Computed values

Compound, Space group, System, Functional, Remark, Result, experiment
Mg2ZnCdTe4, P-4m2, 2 + 2 superlattice, mBJ, -, m_e* 0.21 m₀, -
CoPtNi₂, "P2/m, monoclinic", -, DFT (PBEsol), -, average bond length from Pt to its 12 closest atoms 2.553 Å, -
Ru₄Ir₂CoNi, "P4/mmm, tetragonal", 1/1 SL, DFT-LDA, -, DOS within ~0.4 eV of E_F 1.329 states/eV per atom, -
Li₂MgAg, "Pmma, orthorhombic", 2/2 SL, DFT (PBE), -, calculated band gap 0.00 eV, -
Cs₂MgCdBr₆, "P-3m1, trigonal", 1/1 SL, DFT (PBEsol), -, enthalpy of formation -1.62 eV atom⁻¹, -
AuSb₄, "Ccce, orthorhombic", -, DFT (PBE), -, cell volume per atom 27.6 A^3/atom, -
AgGaSeTe, "P3m1, trigonal", -, DFT (PBEsol), -, lattice parameter a 3.839 Å; lattice parameter c 6.869 Å; ρ_calc 7.277 g/cm3; ⟨d_NN⟩ 2.753 Å; average bond length from Se to its 6 closest atoms 2.739 Å, -
InGaPAs, "P3m1, trigonal", -, PET-MAD-S 1.6 (machine-learned potential), -, enthalpy of formation -0.38 eV atom⁻¹, -
In₄Sb₃As, "Cm, monoclinic", -, DFT (PBE), doubtful, ρ_calc 5.374 g/cm3, -
AlGaN2, P3m1, 1 + 1 superlattice, DFT (PBEsol), -, ε_∞ (isotropic average) 5.127; directionally averaged long-wavelength refractive index 2.264; birefringence (n_e − n_o) 0.038, "Al0.5Ga0.5N (alloy, P63mc): electronic permittivity = 4.4 (film, in the basal plane, infrared ellipsometry)"
CdZnSSe, "R3m, rhombohedral", -, DFT (PBE), -, cell volume per atom 24.8 A^3/atom, -
BaAs₂, "P6/mmm, hexagonal", -, SCAN, doubtful: it includes the strain energy of another functional's geometry, enthalpy of formation -0.89 eV atom⁻¹, -
HfZrCN, "P3m1, trigonal", -, vdW-DF-cx, -, enthalpy of formation -1.49 eV atom⁻¹, -
Ge₂SbBiSe₅, -, two-dimensional crystal, r2SCAN+rVV10, -, enthalpy of formation -0.24 eV atom⁻¹, -
MgZnCd₂Se₄, "Pm, monoclinic", 1/1 SL, DFT (PBE), -, average bond length from Mg to its 4 closest atoms 2.615 Å; average bond length from Zn to its 4 closest atoms 2.526 Å, -
PdCoGeSi, Pm, -, r2SCAN meta-GGA, -, DOS within ~0.4 eV of E_F 0.333 states/eV per atom, -